First-principles data

With SevenNet-l3i5 (machine-learned potential), we obtain for zircon-type scandium orthophosphate [I41/amd] a volume of 11 A^3/atom. When it is measured, the volume is 10.50 Å³/atom (diffraction).
Calculations on rhombohedral As2BIn [R3m] with LDA yield a volume of 20 A^3/atom.
Calculations on monoclinic GeSi3 [Cc] with PBE yield a volume of 19 A^3/atom.
With PBE, we obtain for tetragonal Ag2BrCl [P4/mmm] a volume of 24 A^3/atom.
With PET-OMAD-S (machine-learned potential), we obtain for monoclinic Ge2Si2TaTi [C2] a volume of 15 A^3/atom.
Calculations on cubic IrMo6Ni [Pm-3] with PBE yield a volume of 15 A^3/atom.
With PBEsol, we obtain for CaMnFeP2 [I-4m2] a volume of 14 A^3/atom.
With PET-OMAD-S (machine-learned potential), we obtain for CsI3 [Pnma] a volume of 46 A^3/atom. In the lab, CsI3 (Pnma) shows a volume of 47.45 Å³/atom (diffraction).
With PBEsol, we obtain for TiO2 [P6222] a volume of 20 A^3/atom. In experiments on TiO2 (P42/mnm), the volume is 10.41 Å³/atom (diffraction).
With PET-MAD-S 1.6+D3(BJ) (machine-learned potential), we obtain for WSTe [R3m] a volume of 21 A^3/atom.
Calculations on Sn3Si5C4 [Pm] with PBEsol yield a volume of 16 A^3/atom.
Calculations on 3C-silicon carbide [F-43m] with PET-MAD-S 1.6 (machine-learned potential) yield a volume of 10 A^3/atom. Measurements on it find a volume of 10.35 Å³/atom (diffraction).
With PBE, we obtain for tetragonal BLaNNi [P4/nmm] a volume of 13 A^3/atom. Experimentally, it has a volume of 13.29 Å³/atom (diffraction).
Calculations on rhombohedral sodium niobium oxide [R3c] with SevenNet-0 (machine-learned potential) yield a volume of 13 A^3/atom. Experiment gives it a volume of 11.93 Å³/atom (84 K, diffraction).
Calculations on antifluorite diiridium phosphide with PBE yield a volume of 15 A^3/atom. Experiment gives it a volume of 14.19 Å³/atom (diffraction).
With PBEsol, we obtain for rhombohedral Co3MnSi4 [R3] a volume of 11 A^3/atom.
With PBEsol, we obtain for tetragonal hafnium orthosilicate (HfSiO4) [I41md] a volume of 10 A^3/atom. As measured, HfSiO4 (I41/amd) has a volume of 10.73 Å³/atom (diffraction).
With PET-OMAD-S (machine-learned potential), we obtain for monoclinic C2NbPTa2 [Pm] a volume of 14 A^3/atom.
Calculations on rhombohedral AlInN2 [R3m] with r²SCAN yield a volume of 13 A^3/atom.
Calculations on monoclinic zinc metastannate (ZnSnO3) [C2/m] with PBE+D3 yield a volume of 13 A^3/atom.
With PBE, we obtain for tetragonal Br2Cs2I4Sn [I4/mmm] a volume of 46 A^3/atom.
With LDA, we obtain for trigonal BiGaNiZn [P3m1] a volume of 18 A^3/atom.
Calculations on tetragonal AgI2Tl [I4/mcm] with WC yield a volume of 32 A^3/atom. As measured, it has a volume of 33.30 Å³/atom (diffraction).
With SevenNet-0 (machine-learned potential), we obtain for cubic F2N2Sc2Zn [F-43m] a volume of 14 A^3/atom.